Calculated properties

rock-salt NaF (Fm-3m) was studied in DFT (r2SCAN), where its calculated smallest direct band-gap energy Eg,dir equals 7.28 eV. Experiment gives it an optical gap of 10.6 eV (lowest absorption peak).
Within r2SCAN+rVV10, Rb2PtCl6 (rubidium platinum chloride) (Fm-3m) is found to have a formation energy from the elements of -1.55 eV per atom. In experiments on it, the formation enthalpy is -1245.6 kJ/mol (298 K).
Mg2Cd3Pb4 (Cmme) was studied in DFT (r2SCAN), where its volume per atom equals 25.8 Å3/atom.
Cs2Mn3Se4 (cesium manganese selenide) (Ibam) was studied in DFT (r2SCAN), where its total magnetic moment per atom equals 0.00 μB per atom.
Hf4Nb2O13 (hafnium niobium oxide) (Ima2) was studied in hybrid DFT (HSE06), where its formation energy from the elements equals -3.28 eV per atom.
the Sr-Pt-In compound SrPtIn4 (Cmcm) was studied in the RPA on formation and cohesion (on PBEsol's orbitals) (remark: from fcc In), where its RPA formation energy equals -0.54 eV per atom.
Within DFT (r2SCAN), ordered Sc0.5Al0.5N (R-3m) is found to have a mass density of 4.23 g cm⁻³, a decomposition energy (negative if stable) of 182 meV per atom and a cohesive energy per atom of 6.02 eV per atom.
zinc blende ZnTe was studied in DFT (PBE), where its formation energy from the elements equals -0.47 eV per atom. Measurements on it find a formation enthalpy of -119.2 kJ/mol (zincblende, 298 K).
CsAs4O6Cl (P6/mmm) was studied in r2SCAN+rVV10, where its formation energy from the elements equals -1.49 eV per atom.
Within hybrid DFT (HSE06), gamma-CuBr is found to have a calculated energy gap of 2.22 eV. As measured, CuBr (F-43m) has a band gap of 2.94 eV (cubic, 293 K).
the Sr-Pt-Au compound Sr2Pt11Au6 (R-3m) was studied in DFT (r2SCAN), where its mass density equals 16.60 g cm⁻³, its decomposition energy (negative if stable) equals 64 meV per atom, its cohesive energy per atom equals 4.87 eV per atom and its N(EF) equals 0.58 per eV per atom.
Within DFT (r2SCAN), the Ca-La-Cu compound CaLaCu (P2_1/m) is found to have a volume per atom of 31.6 Å3/atom.
Within DFT (r2SCAN), V2FeNiP2 (Pmc21) is found to have a maximum spin polarization of the current over all directions of 0.0 %, a largest altermagnetic band splitting of 0.00 eV, a mean altermagnetic band splitting of 0.000 eV and a stabilization energy of the best altermagnetic state over the best non-altermagnetic state of 0.0 meV per magnetic atom.
Mn3Ni4Cu2Ga3 (Immm) was studied in DFT (r2SCAN), where its mass density equals 8.28 g cm⁻³, its decomposition energy (negative if stable) equals 25 meV per atom, its cohesive energy per atom equals 4.01 eV per atom and its N(EF) equals 0.37 per eV per atom.
U3Co9Ni2B4 (uranium cobalt nickel boride) (P6/mmm) was studied in DFT (r2SCAN), where its formation energy from the elements equals -0.28 eV per atom.
Li3FeF6 (P21/c) was studied in r2SCAN+U (remark: the magnetic order is undecided), where its site magnetic moment (max.) equals 4.09 μB, its μ_0M_s equals 0.59 T and its magnetic energy difference ΔE = E_other − EFM (lowest-energy other order) equals 0.0 meV per magnetic atom.
Within DFT (r2SCAN), tetragonal Fe2As (P4/nmm) is found to have a mass density of 7.94 g cm⁻³ and a cohesive energy per atom of 3.98 eV per atom.
Within PBEsol+DMFT at 600 K with a fixed double counting, YCo2Ge2 (yttrium cobalt germanide) (I4/mmm) (double counting: fixed, kelvin: 600) is found to have a relative DMFT spectral weight of the magnetic ions at the poorer gap edge (taken as 0 for no gap or a gap set by a wide band) of 0.0 %.
KNa4CuO3 (potassium sodium copper oxide) (P4mm) was studied in DFT (r2SCAN), where its total magnetic moment per atom equals 0.00 μB per atom.
Ba5Ta2O9Cl2 (P6_3/mmc) was studied in DFT (r2SCAN), where its mass density equals 5.45 g cm⁻³ and its cohesive energy per atom equals 6.22 eV per atom.
The (0 1 0) facet of SrBiO2Cl (Cmcm) was studied in r2SCAN+rVV10, where its ionisation energy equals 6.12 eV.
NaCl-type HoS was studied in DFT (r2SCAN), where its mass density equals 8.00 g cm⁻³, its decomposition energy (negative if stable) equals -34 meV per atom and its N(EF) equals 0.42 per eV per atom.
Within r2SCAN+rVV10, LiNb2Se (lithium niobium selenide) (P4/nmm) is found to have a formation energy from the elements of -0.50 eV per atom.
Within r2SCAN+rVV10, Na2PdBr5 (sodium palladium bromide) (C2/c) is found to have a volume per atom of 27.2 Å3/atom.